Q: What does mBEEF give for C2O6P2S2 (space group No. 15) (at 6 GPa)?
A: The mean electron effective mass is 1.24 m_e.

Task: estimate the HSE06 result for LaNi4Sb2 (space group R-3m).
Answer: volume 17.5 Å³/atom

Task: estimate the r²SCAN+rVV10 result for SbSeSn (space group No. 52).
Answer: formation energy -0.20 eV/atom

Task: estimate the r2SCAN result for A15 Cr3Ge ((111)-plane biaxial strain: -3%).
Answer: lattice constant a 4.486 Å, density 8.428 g/cm³, mean distance to the nearest neighbour 2.302 Å, shortest distance from Ge to its first shell of neighbours 2.477 Å, longest distance from Ge to its first shell of neighbours 2.538 Å and strain normal to the (111) plane 2.389 %
In the lab, unstrained Cr3Ge (cubic, Pm-3n) shows a = 4.61 Å and a density of 7.68 g/cm³.

Q: What does PBEsol give for GaHf2Ni4Zn (space group No. 164)?
A: The density of states within about 0.4 eV of the Fermi level is 0.594 states/eV per atom.

Task: estimate the PBEsol result for HgMnTe2 (space group No. 166) (up-up-down-down spin configuration).
Answer: net magnetic moment 0.00 μB/atom

Task: estimate the PBEsol+DMFT result for Al10TiW (space group No. 149) ((0001)-plane biaxial strain: +1%).
Answer: largest lasting moment of a d shell in the paramagnet 0.403 μB, largest instantaneous moment of a d shell 1.697 μB and mass enhancement of the quasiparticles 1.167

Q: What does LDA give for antifluorite magnesium silicide (remark: without LO-TO splitting)?
A: The highest zone-center phonon frequency is 288 cm-1.
In experiments on Mg2Si (Fm-3m), the highest zone-centre phonon is 267 cm⁻¹ (at 300 K).

Task: estimate the r2SCAN result for Ca3GeO5 (space group No. 215) ((001) biaxial strain, ε_∥ = -1.5%, ε_⊥ = 0).
Answer: energy relative to the unstrained cell 5.292 meV/atom and mean in-plane stress, positive in tension -3.610 GPa

Task: estimate the r2SCAN result for Ba3Mg3In2Ga (space group P-62m) (+2% biaxial strain in the (11-20) plane).
Answer: lattice constant a 8.261 Å, lattice constant c 5.189 Å, density 4.333 g/cm³, mean distance to the nearest neighbour 3.252 Å, shortest distance from Ba to its first shell of neighbours 3.421 Å and longest distance from Ba to its first shell of neighbours 4.325 Å

Q: What does PET-OMat-S (machine-learned potential) give for Ge2S5 (space group No. 12)?
A: The formation energy is 0.03 eV/atom.

Task: estimate the r2SCAN result for Na2MnSnSe4 (space group I-4).
Answer: volume 29.1 Å³/atom